Calculated properties

According to r2SCAN+rVV10, beta-Mo2Bi2O9 has a NAC-corrected ω_max at Γ of 922 1/cm. According to HSEsol, LaCoGe3 (space group I4mm) has a ΘD of 380 K. According to PBE0, ZnMn2As2 (space group #164) (r²SCAN-relaxed geometry) has a theoretical E_gap of 1.71 eV. At the vdW-DF3-opt2 level, rock-salt CaTe (space group Fm-3m) shows an a-axis lattice constant of 6.322 Å. As measured, it has a = 6.34 Å (rock-salt, 298 K). At the revPBE level, ammonium dihydrogen arsenate (NH6AsO4) (space group #122) (remark: of the electrons alone, at long wavelengths) shows a n of 1.56 and a birefringence magnitude of 0.0833. In the lab, it shows a refractive index of 1.6401 (at 300 nm, in the basal plane). According to r2SCAN+D4, Ag2Gd (space group #139) (remark: in its own antiferromagnetic order) has a total magnetic moment per atom of 0.00 Bohr magnetons per atom. According to MS2, 3C-silicon carbide has an elastic stiffness c33 of 413 GPa, an elastic stiffness c44 of 257 GPa and an elastic stiffness c66 of 257 GPa. As measured, it has a C44 of 250 GPa (3C). At the PET-OMATPES (a learned potential that was trained on r2SCAN), at its own relaxed structure and not DFT's level, alpha-gallium nitride shows a cell volume per atom of 11.4 Å3/atom. As measured, it has a volume of 11.52 Å³/atom (diffraction). According to RPBE, corundum-type titanium(III) oxide (space group #167) has a μ_spin(Ti) of 0.00 μB. At the HSE06 level, Sn2ZnNa2S6 (space group #43) (based on the r²SCAN-rVV10 crystal structure) shows a theoretical direct band gap of 2.83 eV. In the lab, Sn2ZnNa2S6 (Fdd2) shows a band gap of 2.71 eV (orthorhombic). According to vdW-DF-cx, TlSe-type thallium indium ditelluride has an enthalpy of formation of -0.34 eV per atom. At the RPBE level, B2 cesium chloride shows a compression modulus of 10 GPa. In the lab, it shows a bulk modulus of 18.2 GPa (295 K, average of room-temperature measurements in Landolt-Börnstein).